Task: estimate the DFT-PBEsol result for AlB2-type ZrB2 (space group P6/mmm) (-1.6% uniaxial strain along [1-100]).
Answer: volume 10.0 Å³/atom
In experiments on unstrained ZrB2 (P6/mmm), the volume is 10.18 Å³/atom (diffraction).

Task: estimate the DFT-r2SCAN result for RbYSnBr6 (space group P312).
Answer: calculated band gap 3.80 eV

Task: estimate the DFT-r2SCAN result for CdPtSn2O6 (space group Cmmm) (-0.75% uniaxial strain along [001]).
Answer: volume 12.5 Å³/atom

Task: estimate the SevenNet-l3i5 (machine-learned potential) result for rhombohedral BeZnSe₂ (beryllium zinc selenide) (space group R3̄m, no. 166) (remark: without LO-TO splitting).
Answer: top optical phonon 313 cm-1

Q: What does DFT-PBEsol give for tetragonal CuInTe₂ (copper indium telluride) (space group I4̄2d, no. 122)?
A: The lowest optical phonon at the zone centre (negative if imaginary) is 48.06 cm⁻¹.

Q: What does DFT-HSE06 give for InGaPSb (space group P2221)?
A: The calculated band gap is 0.45 eV.

Task: estimate the evGW@r²SCAN result for tetragonal Rb₂NaLiSe₂ (rubidium sodium lithium selenide) (space group P4̄m2, no. 115).
Answer: calculated smallest direct gap 4.680 eV

Task: estimate the HSE06+D3 result for triclinic Al₂SeSBr₂ (space group P1̄, no. 2) (on the lattice of Al2SeSCl2) (remark: without LO-TO splitting).
Answer: top optical phonon 506 cm-1